Calculated properties

Q: What does DFT (PBEsol) give for NaBa2TlI6 in R3?
A: The bulk modulus is 14 GPa.

Experiment gives unstrained Ti (P63/mmc) a band gap of 0 eV (a metal, no gap).
Q: What does hybrid DFT (HSE06) give for α-titanium in P63/mmc (under uniaxial strain of -0.5% in the [11-20] direction)?
A: The calculated band gap is 0.00 eV.

Task: estimate the DFT (PBEsol) result for AlB3P2Sb2 in Cmm2.
Answer: transverse speed of sound in a polycrystal 3.870 km/s and elastic Debye temperature 499.0 K

Task: estimate the DFT (PBEsol) result for InGaZnO4 (IGZO) in R3m (-2% equibiaxial strain in (0001)).
Answer: energy relative to the unstrained cell 9.370 meV/atom and mean in-plane stress, positive in tension -6.125 GPa